{"formula": "CsKS", "sg": "P4₂/mmc", "xc": "GAM", "lowest optical phonon at the zone centre (negative if imaginary) [cm⁻¹]": 49.83}
{"formula": "InAl₂NAs₂", "sg": "P3m1", "xc": "vdW-DF3-opt2", "lowest optical phonon at the zone centre (negative if imaginary) [cm⁻¹]": 52.85}
{"formula": "Cd₃Hg₂Se₅", "sg": "R3m", "xc": "GGA-PBEsol", "lowest optical phonon at the zone centre (negative if imaginary) [cm⁻¹]": 18.16}
{"formula": "ZrTiVS₆", "sg": "P3m1", "xc": "rVV10", "lowest optical phonon at the zone centre (negative if imaginary) [cm⁻¹]": -141.3}
{"formula": "CoNi₇", "sg": "Fm-3m", "xc": "EAM (force field)", "lowest optical phonon at the zone centre (negative if imaginary) [cm⁻¹]": 138.8}
{"formula": "anatase TiO2", "sg": "I41/amd", "case": "-1.6% biaxial strain in the (001) plane", "lab value": "TiO2 (I41/amd): thermal conductivity = 13.9 W/(m K) (film, 345 nm, in the basal plane, 295 K, beam-offset time-domain thermoreflectance), thermal conductivity = 4.3 W/(m K) (film, 345 nm, along c, 295 K, time-domain thermoreflectance); TiO2 (anatase, I41/amd): thermal conductivity = 5.7 W/(m K) (300 nm polycrystalline sputtered film, through-thickness, electrical conductivity below 3 S/m, pulsed light heating thermoreflectance)", "xc": "GGA-PBEsol", "lowest optical phonon at the zone centre (negative if imaginary) [cm⁻¹]": 148.7, "mean lattice thermal conductivity at 300 K [W/(m K)]": 8.701, "lattice thermal conductivity across the c axis at 300 K [W/(m K)]": 10.37, "lattice thermal conductivity along the c axis at 300 K [W/(m K)]": 5.362, "mean lattice thermal conductivity at 300 K with a single isotope of each element [W/(m K)]": 8.727}
{"formula": "SrMgSb", "sg": "I4/mmm", "case": "on the lattice of CaMgSb", "xc": "HSE06", "lowest optical phonon at the zone centre (negative if imaginary) [cm⁻¹]": 70.84}
{"formula": "Ra₂LaMoO₆", "sg": "Fm-3m", "xc": "PET-MAD-S 1.6 (machine-learned potential)", "lowest optical phonon at the zone centre (negative if imaginary) [cm⁻¹]": -25.83}
{"formula": "AuCu₄In", "sg": "F-43m", "xc": "HSEsol", "lowest optical phonon at the zone centre (negative if imaginary) [cm⁻¹]": 67.07}
{"formula": "Mn₂SnS₄", "sg": "Cmmm", "case": "sheared by +2.25% between the [010] and [100] axes", "xc": "HSE06", "lowest optical phonon at the zone centre (negative if imaginary) [cm⁻¹]": 73.36}
{"formula": "Fr2CsK3I6", "sg": "C2/m", "xc": "PET-MAD-S 1.6+D3(BJ) (machine-learned potential)", "lowest optical phonon at the zone centre (negative if imaginary) [cm⁻¹]": 27.97}
{"formula": "hexagonal Pd₂Ge", "case": "-3% (0001) biaxial strain, out-of-plane dimension fixed", "xc": "GGA-PBEsol", "lowest optical phonon at the zone centre (negative if imaginary) [cm⁻¹]": 78.96}
{"formula": "BaZnGa₃", "sg": "I4mm", "xc": "GGA-PBEsol", "lowest optical phonon at the zone centre (negative if imaginary) [cm⁻¹]": 70.36}
{"formula": "ScAu5", "sg": "F-43m", "xc": "LDA", "lowest optical phonon at the zone centre (negative if imaginary) [cm⁻¹]": -45.90}
{"formula": "VMnGa", "sg": "I4mm", "xc": "HSE06", "lowest optical phonon at the zone centre (negative if imaginary) [cm⁻¹]": 198.1}
{"formula": "ScCu₂Ga", "sg": "P4/mmm", "xc": "GGA-PBEsol", "lowest optical phonon at the zone centre (negative if imaginary) [cm⁻¹]": 114.7}
{"formula": "Hf₅Pt₃", "sg": "P-4m2", "case": "uniaxial strain ε = +3% along [001]", "xc": "HSE06", "lowest optical phonon at the zone centre (negative if imaginary) [cm⁻¹]": 57.96}
{"formula": "PdAu₂Zn₂", "sg": "R-3m", "case": "-1.5% (0001) biaxial strain, out-of-plane dimension fixed", "xc": "HSE06", "lowest optical phonon at the zone centre (negative if imaginary) [cm⁻¹]": 102.9}
{"formula": "R-Nb2O5", "sg": "C2/m", "case": "-3% uniaxial strain along [001]", "xc": "HISS", "remark": "doubtful", "lowest optical phonon at the zone centre (negative if imaginary) [cm⁻¹]": 100.0}
{"formula": "Rb₂SnZn₂Te₄", "sg": "C2/m", "xc": "PET-MAD-S 1.6 (machine-learned potential)", "lowest optical phonon at the zone centre (negative if imaginary) [cm⁻¹]": 41.98}
{"formula": "K2TiRuC6", "sg": "Fm-3m", "xc": "SevenNet-0 (machine-learned potential)", "lowest optical phonon at the zone centre (negative if imaginary) [cm⁻¹]": -138.6}
{"formula": "Sc₃Zr₂TiCo₆", "sg": "Cmmm", "case": "(001) biaxial strain, ε = +1.2%", "xc": "GGA-PBEsol", "lowest optical phonon at the zone centre (negative if imaginary) [cm⁻¹]": 98.81}
{"formula": "Sr₂ZnO₂Br₂", "sg": "C2/m", "xc": "r²SCAN", "lowest optical phonon at the zone centre (negative if imaginary) [cm⁻¹]": 61.12, "mean electronic relative permittivity": 3.500, "long-wavelength refractive index (mean over directions)": 1.871}
{"formula": "Ba4H4At3Br", "sg": "I4mm", "xc": "GGA-PBEsol", "lowest optical phonon at the zone centre (negative if imaginary) [cm⁻¹]": 47.07, "mean electronic relative permittivity": 5.024, "long-wavelength refractive index (mean over directions)": 2.241, "birefringence (extraordinary less ordinary index)": 0.012}
{"formula": "Y₃CuZn₂Al₃", "sg": "P-62m", "xc": "PET-OMAD-S (machine-learned potential)", "lowest optical phonon at the zone centre (negative if imaginary) [cm⁻¹]": 101.3}
{"formula": "rutile SnO2", "sg": "P42/mnm", "case": "+1.2% biaxial strain in the (110) plane", "lab value": "unstrained SnO2 (P42/mnm): thermal conductivity = 30.3 W/(m K) (ceramic, 311 K, 98% SnO2, bulk density 6.62 g/cm3), thermal conductivity = 98 W/(m K) (along c, 300 K); unstrained SnO2 (rutile, P42/mnm): thermal conductivity = 55 W/(m K) (in the basal plane)", "xc": "r²SCAN", "lowest optical phonon at the zone centre (negative if imaginary) [cm⁻¹]": 131.8, "mean lattice thermal conductivity at 300 K [W/(m K)]": 39.48, "lattice thermal conductivity across the c axis at 300 K [W/(m K)]": 33.86, "lattice thermal conductivity along the c axis at 300 K [W/(m K)]": 50.71, "mean lattice thermal conductivity at 300 K with a single isotope of each element [W/(m K)]": 41.48}
{"formula": "half-Heusler TiPtGe", "sg": "F-43m", "xc": "PET-OMat-S (machine-learned potential)", "lowest optical phonon at the zone centre (negative if imaginary) [cm⁻¹]": 189.6}
{"formula": "In₄PAs₂Sb", "sg": "Pmm2", "xc": "PET-MAD-S 1.6 (machine-learned potential)", "lowest optical phonon at the zone centre (negative if imaginary) [cm⁻¹]": 45.43, "mean lattice thermal conductivity at 300 K [W/(m K)]": 12.43, "mean lattice thermal conductivity at 300 K with a single isotope of each element [W/(m K)]": 12.46}
{"formula": "chalcopyrite CuBS₂", "case": "uniaxial strain ε = +1.5% along [001]", "xc": "GGA-PBEsol", "lowest optical phonon at the zone centre (negative if imaginary) [cm⁻¹]": 102.7, "mean lattice thermal conductivity at 300 K [W/(m K)]": 12.95, "lattice thermal conductivity across the c axis at 300 K [W/(m K)]": 12.36, "lattice thermal conductivity along the c axis at 300 K [W/(m K)]": 14.12, "mean lattice thermal conductivity at 300 K with a single isotope of each element [W/(m K)]": 13.13}
{"formula": "D019 Ni₃Sn", "xc": "PET-OMAD-S (machine-learned potential)", "lowest optical phonon at the zone centre (negative if imaginary) [cm⁻¹]": 99.60}
{"formula": "Rb₂ZnO₂", "sg": "I4/mmm", "xc": "LDA", "lowest optical phonon at the zone centre (negative if imaginary) [cm⁻¹]": 47.38}
{"formula": "LaTi₃", "sg": "P-6m2", "xc": "HSE06", "lowest optical phonon at the zone centre (negative if imaginary) [cm⁻¹]": 48.70}